First-principles data

formula & space group & case & theory & remark & result & expt. \\
\hline
M'-yttrium tantalate & #13 & under biaxial strain of -0.75% in the (001) plane & PBEsol & - & lattice constant a 5.066 Å; lattice constant b 5.381 Å; lattice constant c 5.313 Å; density 7.706 g/cm³; mean distance to the nearest neighbour 1.975 Å; shortest distance from Ta to its first shell of neighbours 1.872 Å & YTaO4 (M' monoclinic, P2/c): density 7.55 g/cm³ (lightly doped phosphor); YTaO4 (P2/c): a = 5.108 Å (powder XRD, on the paper's own axes) \\
AgAu4Pd & P-6m2 & - & PET-OMat-S (machine-learned potential) & - & elastic constant C44 4.92 GPa & - \\
TiO2 & P42/nmc & - & PBE & doubtful: the cell is unstable against strain in DFT & elastic constant C11 204.9 GPa; elastic constant C12 355.7 GPa; elastic constant C13 55.45 GPa; elastic constant C33 117.5 GPa; elastic constant C44 -136.4 GPa & - \\
MgHfTa2 & Pmm2 & at 8 GPa & revPBE & - & density of states within about 0.2 eV of the Fermi level 0.893 states/eV per atom & - \\
Al$_2$Cu & #12 & under biaxial strain of -1% in the (001) plane & PBE & - & volume 14.5 Å³/atom & unstrained Al2Cu (I4/mcm): volume 14.96 Å³/atom (diffraction) \\
NaLi2H3 & P-3m1 & -2% uniaxial strain along [11-20] & PBEsol & - & energy relative to the unstrained cell 0.883 meV/atom; uniaxial stress, positive in tension -1.457 GPa & - \\
Cs$_2$LiInCl$_6$ & #123 & - & revPBE+D3(BJ) & - & hole mass (harmonic mean over directions) 1.847 m_e & - \\
sodium thiophosphate (Na$_3$PS$_4$) & #114 & P = 3 GPa & LDA & - & lattice constant a 6.593 Å; lattice constant c 6.687 Å; density 2.608 g/cm³; mean distance to the nearest neighbour 2.295 Å & Na3PS4 (cubic, I-43m) at ambient pressure: density 2.2 g/cm³ (approximate value); Na3PS4 (tetragonal, P-421c) at ambient pressure: a = 6.952, c = 7.076 Å \\
B13N2 & R-3m & at 8 GPa & PET-MAD-S 1.6 (machine-learned potential) & - & volume 6.9 Å³/atom & B13N2 (R-3m) at ambient pressure: volume 7.00 Å³/atom (297 K, diffraction) \\
InAuSe & #67 & - & PBE & - & density 6.240 g/cm³; mean distance to the nearest neighbour 2.630 Å; lattice constant a 6.073 Å; lattice constant b 10.86 Å; mean distance from the Se site to its 2 nearest neighbours 2.456 Å & - \\
ordered In$_{0.5}$Ga$_{0.5}$P$_{0.5}$As$_{0.5}$ & #156 & - & PBE & - & lowest optical phonon at the zone centre (negative if imaginary) 52.13 cm⁻¹ & - \\
Sc2PdO3S & P-6m2 & on the lattice of Sc2CuO3S & PBEsol & - & density of states within about 0.2 eV of the Fermi level 0.405 states/eV per atom & - \\
gray selenium (Se) & - & - & LDA & - & hole mass (harmonic mean over directions) 0.223 m_e & hole mass 1.4 m_e (trigonal, density-of-states) \\
cubic Ba$_2$BiTaO$_6$ & #225 & -0.75% axial strain in the [001] direction & PBEsol & - & hole mass (harmonic mean over directions) 0.358 m_e & - \\
LaYAl$_2$O$_6$ & #121 & under biaxial strain of -1.5% in the (001) plane & PBEsol & - & hole mass (harmonic mean over directions) 0.992 m_e; energy relative to the unstrained cell 5.664 meV/atom; mean in-plane stress, positive in tension -5.705 GPa & - \\
Li$_2$CdPb & #187 & - & r2SCAN & - & density of states within about 0.2 eV of the Fermi level 0.434 states/eV per atom; mean Fermi velocity 9.211 10⁵ m/s & - \\
TiWCSi & #160 & - & LAK & doubtful: it includes the strain energy of another functional's geometry & formation energy -0.24 eV/atom & - \\
Bi$_3$SbS$_6$ & #166 & - & r²SCAN+D3(BJ) & doubtful: it includes the strain energy of another functional's geometry & formation energy -0.43 eV/atom & - \\
ordered K$_{0.5}$Li$_{0.5}$TaO$_3$ & #146 & - & LDA & doubtful & hole mass (harmonic mean over directions) 1.965 m_e & - \\
AgCu$_2$Ni & #216 & - & revPBE & - & volume 13.5 Å³/atom & - \\
ordered Mg$_{0.5}$Zn$_{0.5}$In$_2$O$_4$ & #216 & - & r2SCAN & - & calculated band gap 2.02 eV & - \\
ZnSnO$_2$ & #99 & - & LDA+U & - & calculated smallest direct gap 1.762 eV & - \\
Mg2CdZnO4 & Pm & +1.6% biaxial strain in the (001) plane & PBE & - & hole mass (harmonic mean over directions) 0.821 m_e; energy relative to the unstrained cell 3.010 meV/atom; mean in-plane stress, positive in tension 2.427 GPa & - \\
Li$_2$AgGe & #166 & P = 1.5 GPa & PBE & - & volume 15.2 Å³/atom & Li2AgGe (R-3m) at ambient pressure: volume 15.20 Å³/atom (150 K, diffraction) \\
TiSSe & #156 & - & PBE+D3(BJ) & - & elastic constant C13 14.81 GPa; elastic constant C33 52.47 GPa; elastic constant C44 19.91 GPa & - \\
zinc oxide (ZnO) & - & -0.75% axial strain in the [11$\bar{2}$0] direction & LDA (VWN) & - & calculated smallest direct gap 0.740 eV & unstrained ZnO (wurtzite, P63mc): band gap 3.2 eV \\
W$_3$S$_5$Te & - & two-dimensional (2D) nanosheet, in-plane ε$_{xx}$ = ε$_{yy}$ = +1.5% & r2SCAN & doubtful & electron affinity 3.55 eV & - \\
NbMo$_7$ & #12 & - & r2SCAN & - & density of states within about 0.2 eV of the Fermi level 0.523 states/eV per atom & - \\
BaSrRu2O6 & Amm2 & - & SevenNet-l3i5 (machine-learned potential) & - & volume 13.1 Å³/atom & - \\
cesium bismuthide (Cs$_3$Bi) & #225 & - & PBEsol & - & Poisson's ratio (Hill average) 0.292 & - \\
Y5Al2N7 & R-3m & on the lattice of Sc5Al2N7 & PBE & - & mean distance to the nearest neighbour 2.188 Å; mean distance from the Y site to its 6 nearest neighbours 2.260 Å & - \\
SiGe & P63/mmc & - & PBE & - & lowest optical phonon at the zone centre (negative if imaginary) 113.5 cm⁻¹ & - \\